Simulation summary

With DFT (r2SCAN), we obtain for Ni₄PtFe₅ (P4/mmm) (+5.4% shear strain between [100] and [001]) a net moment of 1.7 μB per atom. With DFT (PBEsol), we obtain for Mn₂YBaO₅ (P4/mmm) (+2.4% uniaxial strain along [001], other dimensions held) (remark: not the ground state) a net moment of 0.9 μB per atom. Experimentally, unstrained Mn2YBaO5 (P4/nmm) has a saturation moment per atom of 0.1056 μB (powder, magnetization).